InZnHf₂ (space group P4/mmm) by PET-MAD-S 1.6 (machine-learned potential) → mean atomic volume 19.4 Å3/atom
TiVSi (space group I4/mmm) by HSE06 → electronic density of states near the Fermi level (within about 0.2 eV) 0.536 states/eV per atom
D1a Cu₄Ti by r2SCAN → minimum optical phonon frequency ω_min at the Γ point (imaginary modes negative) 163.4 cm⁻¹
Ga₃AlPt₄Ge₄ (space group P-43m), -2% uniaxial strain along [001] by r2SCAN → electronic density of states near the Fermi level (within about 0.4 eV) 0.288 states/eV per atom, strain energy E_s 1.026 meV per atom, uniaxial stress (+ tensile, − compressive) -1.042 GPa
HfGeO₄ (space group Cmmm), +1% biaxial strain in the (001) plane by WC → mean atomic volume 11.3 Å3/atom; vs experiment: unstrained HfGeO4 (I41/a): volume = 10.34 Å³/atom (diffraction)
Au₂Pt₃ (space group P-3m1), +1% biaxial strain in the (11-20) plane by r2SCAN → electronic density of states near the Fermi level (within about 0.2 eV) 0.872 states/eV per atom, strain energy E_s 2.694 meV per atom, mean in-plane stress (negative in compression) 2.782 GPa
Al₂CO (space group P-4m2) by PBEsol on HSE06 bands with spin–orbit coupling (remark: doubtful) → mobility of holes in the c direction at 300 K 11.19 cm² V⁻¹ s⁻¹
NbHfAgO₅ (space group C2/c), on the lattice of AgHfVO5 by HISS → calculated band gap 4.44 eV